tetragonal HfRuMoN3 (hafnium ruthenium molybdenum nitride) in I4mm; MACE-MPA-0 (machine-learned potential) (remark: doubtful: it relaxed to a cell whose proportions differ from the given one's by over 8%); volume: 11 A^3/atom
B2 PtAl in Pm-3m; DFT-PBE; volume: 15 A^3/atom
tetragonal CdAlGaS4 (cadmium aluminum gallium sulfide) in I-4; rev-vdW-DF2; volume: 23 A^3/atom
tetragonal Ge in P43212; Tersoff (force field); volume: 22 A^3/atom [experiment: volume 20.45 Å³/atom (diffraction)]
Cr3Mn3Ni16Si7 in P1; DFT-PBE; volume: 12 A^3/atom
hexagonal VB2; DFT (LDA); volume: 8 A^3/atom [experiment: volume 7.82 Å³/atom (diffraction)]
monoclinic Nb2CoAlS2 (niobium cobalt aluminum sulfide) in Pm, -1% axial strain in the [100] direction; PET-OMat-S (machine-learned potential); volume: 15 A^3/atom
monoclinic ordered Hf0.25Ti0.75O2 in C2/m, +1.6% axial strain in the [001] direction; DFT-PBE; volume: 11 A^3/atom
monoclinic ordered Sn0.5Ge0.5Se2 in P2/m, -1.5% (100) biaxial strain; PBE+D3(BJ); volume: 23 A^3/atom
tetragonal PbCuO2 (lead copper oxide) in P4/mmm; AM05; volume: 13 A^3/atom
cubic BaSnO3, -1.2% (110) biaxial strain; PET-OMAD-S (machine-learned potential); volume: 14 A^3/atom [experiment: unstrained BaSnO3 (Pm-3m): volume 13.87 Å³/atom (diffraction)]
orthorhombic Al2NP in Amm2; PBE+D3(BJ); volume: 14 A^3/atom
orthorhombic BaMgTe2O7 in Ama2, -1.5% axial strain in the [100] direction; DFT-PBE; volume: 15 A^3/atom [experiment: unstrained BaMgTe2O7 (Ama2): volume 14.04 Å³/atom (296 K, diffraction)]
trigonal HfSnSe4 (hafnium tin selenide) in P-3m1; PBE+D3(BJ); volume: 25 A^3/atom
AgYO2 in P63/mmc, -1.5% biaxial strain in the (11-20) plane; PET-OMAD-S (machine-learned potential); volume: 16 A^3/atom
tetragonal ordered Al0.5Ga0.5BP2 in P-42m; WC; volume: 16 A^3/atom
orthorhombic Sm2S3 (samarium sulfide) in Pnma; DFT (LDA); volume: 21 A^3/atom
cubic Li-Mg-Pd-Cd compound LiMgPdCd in F-43m; PET-OMat-S (machine-learned potential); volume: 17 A^3/atom
tetragonal SrAl2ZrO6 (strontium aluminum zirconium oxide) in P4/mmm, at 4 GPa; MACE-MPA-0 (machine-learned potential); volume: 10 A^3/atom
W3Mo5N8 in Pmm2, Pmm2 order with 44% unlike pairs; PET-OMat-S (machine-learned potential); volume: 10 A^3/atom
CsNiCrF6 in Imma; PBE+U; volume: 16 A^3/atom
orthorhombic ScPb2TaO6 (scandium lead tantalum oxide) in Amm2, -1% axial strain in the [001] direction; DFT-PBEsol; volume: 14 A^3/atom
tetragonal HgAl2S4 (mercury aluminum sulfide) in P-42m; PET-OMAD-S+D3(BJ) (machine-learned potential); volume: 21 A^3/atom [experiment: HgAl2S4 (I-4): volume 22.07 Å³/atom (diffraction)]
tetragonal ordered AlAs0.5Sb0.5 in P-4m2; DFT (LDA); volume: 25 A^3/atom